{"compound": "K₂Ni₂O₇Si₂", "space_group": "P3̄1m", "method": "PBE+U", "magnetization M [μ_B/atom]": 0.00}
{"compound": "α-SiZr", "method": "DFT (PBEsol)", "Debye temperature (elastic) [K]": 532.0}
{"compound": "HgMg₅S₃Te₃", "space_group": "P3m1", "method": "B3LYP", "calculated Eg^dir [eV]": 1.581}
{"compound": "CuPt-ordered Ga2PAs", "space_group": "R3m", "system": "+0.5% uniaxial strain along [11-20]", "method": "GFN1-xTB (tight binding)", "remark": "without LO-TO splitting", "highest-frequency Γ mode without LO–TO splitting [1/cm]": 303}
{"compound": "sodium nickel oxide (Na₂NiO₂)", "space_group": "P2₁/m", "method": "vdW-DF-cx", "energy relative to the P3̄m1 phase [meV/atom]": -272.9}
{"compound": "Sb₄SeTe₅", "space_group": "P1", "system": "(010) biaxial strain, ε = -0.5%", "method": "SevenNet-0+D3(BJ) (machine-learned potential)", "cell volume per atom [Å³ per atom]": 30.4}
{"compound": "PbFCl-type ClOY", "system": "[001]–[100] shear strain: +2.25%", "method": "GW (G0W0@PBE)", "calculated Eg^dir [eV]": 6.838}
{"compound": "thallium iron fluoride (Tl₄FeF₇)", "space_group": "F4̄3m", "method": "PBE+U", "largest local magnetic moment (spin contribution) [Bohr magnetons]": 4.420}
{"compound": "AlBiGaP", "space_group": "Pmm2", "method": "DFT (PBE)", "bulk modulus K [GPa]": 53}
{"compound": "Ru2Cu3", "space_group": "R-3m", "system": "-1% biaxial strain in the (0001) plane", "method": "DFT (PBEsol)", "cell volume per atom [Å³ per atom]": 12.3}
{"compound": "bismuth selenide (Bi₃Se₄)", "space_group": "R3̄m", "system": "-0.8% axial strain in the [11̄00] direction", "method": "DFT-LDA", "remark": "doubtful", "strain-induced change in total energy [meV/atom]": -0.085}
{"compound": "δ′-Ti2N", "space_group": "I41/amd", "system": "-0.8% biaxial strain in the (001) plane", "method": "DFT (PBEsol)", "density of states within about 0.2 eV of the Fermi energy [states/eV per atom]": 0.398, "strain-induced change in total energy [meV/atom]": 2.517, "mean in-plane stress σ∥ (positive = tensile) [GPa]": -4.113}
{"compound": "Ta-Nb-W compound TaNbW₂", "space_group": "F4̄3m", "system": "under 6 GPa", "method": "DFT (PBEsol)", "remark": "without LO-TO splitting", "highest-frequency Γ mode without LO–TO splitting [1/cm]": 246}
{"compound": "cubic perovskite BaO₃Zr", "system": "(111) biaxial strain, ε = -2%", "method": "DFT (PBE)", "cell volume per atom [Å³ per atom]": 14.7, "experiment": "unstrained BaO3Zr (Pm-3m): volume = 14.73 Å³/atom (diffraction)"}
{"compound": "alpha-GeSe", "space_group": "Pnma", "method": "r2SCAN+rVV10", "lattice parameter a [Å]": 11.01, "unit cell dimension b [Å]": 3.803, "unit cell dimension c [Å]": 4.535, "mass density [g/cm^3]": 5.305, "average nearest-neighbor distance [Å]": 2.557, "shortest Se–X distance (X in the first shell) [Å]": 2.557, "experiment": "a = 4.44, b = 3.86, c = 10.81 Å (orthorhombic layered, on the paper's own axes), density = 5.6 g/cm³"}
{"compound": "Ge3Si5", "space_group": "Pmm2", "system": "+1% biaxial strain in the (001) plane", "method": "DFT (PBEsol)", "calculated energy gap [eV]": 0.18}